First-principles data

Within DFT (r2SCAN), the (1 1 1) face of cubic LuScRh2 [Fm-3m] is found to have a surface formation energy of 1.87 J/m^2.
triclinic Mg4Ti5TaO16 [P1] was studied in DFT (r2SCAN), where its calculated electronic band gap equals 0.10 eV.
Experimentally, Ba2SnS4 (Pna21) has a volume of 29.54 Å³/atom (diffraction). monoclinic Ba2SnS4 [P21/c] was studied in DFT (r2SCAN), where its cell volume per atom equals 29.4 Å³/atom.
Within DFT (r2SCAN), the (1 1 0) face of orthorhombic K2SnO3 [Pnma] is found to have a surface formation energy of 0.64 J/m^2.